Computed values

Crystal & Space group & Method & Mean atomic volume [Å3/atom] & measured \\
\hline
BaSbTe3 & No. 19 & r2SCAN+rVV10 & 36 & volume = 35.51 Å³/atom (diffraction) \\
strontium iridium tantalum oxide Sr2IrTaO6 & No. 12 & r2SCAN & 13 & - \\
strontium palladium platinum phosphide SrPdPtP & No. 44 & r2SCAN & 21 & - \\
CaPdPb & Pnma & r2SCAN & 24 & CaPdPb (P-62m): volume = 23.00 Å³/atom (diffraction) \\